- BaCaHf₂O₆ (Pmm2): GGA-PBE V/N 14.4 Å^3/atom
- Ta3Ag (Pm-3m): r²SCAN V/N 17.7 Å^3/atom
- zinc-blende CdTe (F-43m), +0.5% biaxial strain in the (110) plane: GGA-PBEsol V/N 34.4 Å^3/atom; vs measured: unstrained CdTe (F-43m): volume = 34.01 Å³/atom (diffraction)
- Sr2OsH6 (Fm-3m): GGA-PBEsol V/N 12.0 Å^3/atom
- VCrSe₂ (C2/m), [010] axis strained uniaxially by +1.2%: GGA-PBE V/N 18.2 Å^3/atom
- MgZn₂O₃ (Cm), +2.4% biaxial strain parallel to (100): MACE-MPA-0 (machine-learned potential) V/N 12.6 Å^3/atom
- Ba₂YGaS₅ (Cmc2₁): GGA-PBEsol V/N 25.4 Å^3/atom
- CdS (P6₃mc), at a pressure of 0.5 GPa: PET-OMat-S+D3(BJ) (machine-learned potential) V/N 25.0 Å^3/atom; vs measured: CdS (F-43m) at ambient pressure: volume = 24.81 Å³/atom (diffraction)
- beta-CuBr: PBE+D3(BJ) V/N 22.6 Å^3/atom; vs measured: volume = 23.77 Å³/atom (diffraction)
- InAlSb₂ (R3m): GGA-PBE V/N 33.2 Å^3/atom
- PbHfO3 (P4mm), at 4 GPa: GGA-PBEsol V/N 13.7 Å^3/atom; vs measured: PbHfO3 (Pbam) at ambient pressure: volume = 14.12 Å³/atom (diffraction)
- Mg₃Pb₅S₇Se (R3m), +1.6% biaxial strain parallel to (0001): r²SCAN V/N 23.9 Å^3/atom
- LaNi2Si2 (I4/mmm), at 3 GPa: MACE-MPA-0 (machine-learned potential) V/N 16.1 Å^3/atom
- rock-salt AgBr (Fm-3m), at a pressure of 6 GPa: LAK V/N 23.4 Å^3/atom; vs measured: AgBr (Fm-3m) at ambient pressure: volume = 24.04 Å³/atom (diffraction)
- HfSnO₄ (P2₁/m), +1% biaxial strain parallel to (010): PET-OMat-S (machine-learned potential) V/N 12.1 Å^3/atom
- Ba₂Cu₂PSb (P-6m2), +2% biaxial strain parallel to (0001): GGA-PBEsol V/N 26.0 Å^3/atom
- double perovskite Cs₂NaScF₆: PET-OMat-S (machine-learned potential) V/N 18.1 Å^3/atom
- Mg₄Se₃Te (P3m1), [1-100] axis strained uniaxially by +1.6%: GGA-PBEsol V/N 27.9 Å^3/atom
- Cd₂SeTe (P3m1), +1.5% biaxial strain parallel to (0001): GGA-PBE V/N 33.3 Å^3/atom
- Mg₂Zn₃O₅ (R3m), at a pressure of 3 GPa: MACE-MPA-0 (machine-learned potential) V/N 12.1 Å^3/atom
- VIn₂Ga (P4₂/mnm): GGA-PBE V/N 22.1 Å^3/atom
- Ru₄GeSi₃ (R3), -3% biaxial strain parallel to (0001): PET-OMat-S (machine-learned potential) V/N 13.1 Å^3/atom
- BaSnO₂ (P4mm), -1.5% biaxial strain parallel to (001): GGA-PBE V/N 19.6 Å^3/atom
- CoNiGe₂ (Pmc2₁), -1.5% biaxial strain parallel to (100): GGA-PBE V/N 13.4 Å^3/atom